DFT results

| Crystal | Space group | Functional | Volume [Å³/atom] | experiment |
|---|---|---|---|---|
| Ge | Ia-3, cubic | SevenNet-0 (machine-learned potential) | 21.9 | Ge (Fd-3m): volume 22.63 Å³/atom (diffraction) |